{"compound": "HfZrTi2Si4", "space_group": "P-1", "system": "In substituting for Si (next to 1 Hf, 2 Si, 4 Ti and 2 Zr), 1 in 16", "method": "DFT (r2SCAN)", "electronic density of states near the Fermi level (within about 0.4 eV) [states/eV per atom]": 0.363}
{"compound": "Al2Ni", "space_group": "C2/c", "method": "MEAM (force field)", "enthalpy of mixing ΔH_mix with respect to pure Fm-3m aluminum and Fm-3m nickel [meV/atom]": -371.8}
{"compound": "ordered Ge0.5Si0.5O2(100) surface", "space_group": "P-421m, tetragonal", "system": "8.5 Å film", "method": "PW91", "ionization energy [eV]": 8.45}
{"compound": "4H-Ag", "space_group": "P63/mmc", "system": "(10-10) surface, 10.2 Å film", "method": "DFT (PBEsol)", "remark": "doubtful: it includes the strain energy of another functional's geometry", "surface energy σ [J/m2]": 1.07, "lab value": "Ag (Fm-3m): mean surface energy 1.14 J/m²"}
{"compound": "zinc tin arsenide (ZnSnAs2)", "space_group": "P3m1, trigonal", "method": "PET-MAD-S 1.6 (machine-learned potential)", "bulk modulus K [GPa]": 55}
{"compound": "RuPd4AlI2", "space_group": "I4/mmm", "system": "neutral I vacancy, 32-atom cell", "method": "PBE+D3(BJ)", "electronic density of states near the Fermi level (within about 0.4 eV) [states/eV per atom]": 0.755}
{"compound": "HfWO4", "space_group": "P4/mmm", "system": "(101) surface, 8.6 Å film", "method": "DFT (PBE)", "remark": "doubtful: it includes the strain energy of another functional's geometry", "surface energy σ [J/m2]": 0.97}
{"compound": "lanthanum hexaboride (LaB6)", "space_group": "Pm-3m, cubic", "system": "(111) facet, 9.5 Å film", "method": "RPBE+D3", "remark": "doubtful: it includes the strain energy of another functional's geometry", "surface energy σ [J/m2]": 1.83}
{"compound": "anti-CdI2-type dititanium oxide(10-10) surface", "system": "7.7 Å film", "method": "MACE-MPA-0 (machine-learned potential)", "surface energy σ [J/m2]": 2.07}
{"compound": "Ti2CO6", "space_group": "C222, orthorhombic", "method": "DFT (PBE)", "mass density [g cm⁻³]": 2.438, "average nearest-neighbour interatomic distance [Å]": 1.579, "length of lattice vector a [Å]": 5.482, "b-axis length [Å]": 8.751, "c-axis length [Å]": 5.785, "mean interatomic distance between titanium and its 4 nearest neighbouring atoms [Å]": 1.816}
{"compound": "Y2VPO8", "space_group": "I-4m2, tetragonal", "method": "DFT-LDA", "hole effective mass (harmonic mean over directions) [m_e]": 4.032}
{"compound": "chalcopyrite MgSnAs2", "method": "DFT (PBE)", "length of lattice vector a [Å]": 6.152, "c-axis length [Å]": 12.08, "mass density [g cm⁻³]": 4.254, "average nearest-neighbour interatomic distance [Å]": 2.645, "shortest nearest-neighbor distance [Å]": 2.642}
{"compound": "galena (lead sulphide)", "system": "(001) facet, 11.7 Å film", "method": "HSE06@PBE", "ionization energy [eV]": 4.56, "lab value": "PbS (Fm-3m): ionisation energy 5 eV (photoemission threshold)"}
{"compound": "TiGeSi(110) surface", "space_group": "F222, orthorhombic", "system": "8.4 Å film", "method": "optB86b-vdW", "work function φ [eV]": 4.19}
{"compound": "GaAl2PAs2", "space_group": "P3m1", "method": "DFT (PBEsol)", "calculated maximum gap around the Fermi energy [eV]": 1.212, "calculated occupied-unoccupied gap [eV]": 1.212}
{"compound": "AgCoAl", "space_group": "I4mm, tetragonal", "system": "neutral Al vacancy defect, 27-atom cell, from the pure elements", "method": "PET-OMat-S (machine-learned potential)", "E_form [eV]": 2.19}
{"compound": "ferroelectric orthorhombic zirconium oxide(100) surface", "system": "5.3 Å film", "method": "DFT (PBEsol)", "average nearest-neighbour interatomic distance [Å]": 1.999, "separation of the film's two opposite outermost atomic planes [Å]": 4.485, "shortest nearest-neighbor distance [Å]": 1.994}
{"compound": "ScFeGe", "space_group": "P31m, trigonal", "system": "neutral Fe vacancy defect, 27-atom cell, from the pure elements", "method": "PET-OMat-S (machine-learned potential)", "E_form [eV]": 1.03}
{"compound": "NaLaZrTiO6", "space_group": "P2/m, monoclinic", "method": "DFT (PBE)", "isotropic shear modulus μ (Hill approximation) [GPa]": 94.35, "modulus of elasticity (Hill average) [GPa]": 235.5, "highest phonon frequency at q = 0 for the cell used in the calculation [cm-1]": 765.1}
{"compound": "Mn2AlSb(001) surface", "space_group": "P21, monoclinic", "system": "14.8 Å film", "method": "revPBE", "work function φ [eV]": 3.82}
{"compound": "In3GaTeSe3", "space_group": "P3m1, trigonal", "system": "Se-site Bi (site 3 of 3), 1 in 12", "method": "PBE+rVV10L", "remark": "doubtful: the moment doesn't fit the electron count, so bands are partly filled on this k-mesh", "cell spin magnetic moment [μB]": 0.586, "maximum spin magnetic moment on a single atom [μB]": 0.081}
{"compound": "Hf2SnSiO8", "space_group": "Cmm2, orthorhombic", "system": "neutral O vacancy defect (site 4 of 4), 24-atom cell", "method": "DFT (PBE)", "calculated maximum gap around the Fermi energy [eV]": 1.786, "calculated occupied-unoccupied gap [eV]": 1.786}
{"compound": "Ti2HfCN2", "space_group": "P3m1, trigonal", "system": "Hf-site Zr, 1 in 4", "method": "vdW-DF2", "electronic density of states near the Fermi level (within about 0.4 eV) [states/eV per atom]": 0.379}
{"compound": "WSSe", "space_group": "R3m, rhombohedral", "system": "sheet, 1 layer", "method": "hybrid DFT (HSE06)", "calculated E_gap [eV]": 2.39, "lab value": "WSSe (R3m): optical gap 1.77 eV (film, 1 layer, 295 K, micro-photoluminescence peak)"}